## Li2AgAsTe4 [I-42m, #121]
SG4 results
volume per atom: 29.0 A^3/atom

## CdGa2 [I4/mmm]
LDA results
volume per atom: 18.6 A^3/atom

## Zr6RuTeSe [P-6]
r2SCAN results
lattice parameter a: 7.752 angstrom
c: 3.598 angstrom
D_calc: 7.582 g cm⁻³
average nearest-neighbor distance: 2.783 angstrom

## Ga3Ru2Y2 [C2/m, #12]
r2SCAN results
calculated band gap Eg: 0.00 eV

## Mn4MoTi [F-43m, #216], -0.8% biaxial strain in the (001) plane
r2SCAN results
D_calc: 8.246 g cm⁻³
average nearest-neighbor distance: 2.450 angstrom
smallest first-neighbour distance of molybdenum: 2.744 angstrom
distance from molybdenum to the furthest atom in its first coordination sphere: 2.876 angstrom
strain perpendicular to the (001) plane: 1.178 %

## Ga6NiSr [P4/mmm, #123]
PBEsol results
volume per atom: 18.0 A^3/atom

## Sn2AgNi2 [P3m1, #156]
PET-OMat-S (machine-learned potential) results
compression modulus: 107 GPa

## C4H3IN2 [Pnma, #62]
rVV10 results
remark: without LO-TO splitting
maximum zone-center phonon frequency (no LO-TO splitting): 3077 1/cm

## SnZr2S6 [P-3m1, #164], -1.2% biaxial strain in the (0001) plane
HSE06+D3 results
strain perpendicular to the (0001) plane: 0.558 %

## C4H10Cl2N10Zn [C2/c, #15], at 8 GPa
rVV10 results
volume per atom: 8.7 A^3/atom
observed: C4H10Cl2N10Zn (C2/c) at ambient pressure: volume = 11.06 Å³/atom (120 K, diffraction)

## MoRb2Br5I [I4mm, #107]
r2SCAN results
volume per atom: 34.9 A^3/atom

## RbHg2AlTe4 [I222]
LDA results
calculated band gap Eg: 0.78 eV

## Zr4TiHfSi4 [P4/m, #83], +2% biaxial strain in the (001) plane
MGGAC results
average DOS within approximately ±0.2 eV of the Fermi level: 0.773 states/eV per atom

## CoFeCrYC [Pmmm, #47], -3% biaxial strain in the (001) plane
PBEsol results
magnetization M: 0.30 μ_B/atom

## orthorhombic barium indium oxide, +2% uniaxial strain along [010], other dimensions held
PBEsol results
electron effective mass: 0.25 m_e

## IrTi2 [Fd-3m, #227], -1.2% biaxial strain in the (111) plane
r2SCAN results
lattice parameter a: 11.61 angstrom
D_calc: 9.794 g cm⁻³
average nearest-neighbor distance: 2.573 angstrom
smallest first-neighbour distance of iridium: 2.563 angstrom
distance from iridium to the furthest atom in its first coordination sphere: 2.599 angstrom
strain perpendicular to the (111) plane: 1.448 %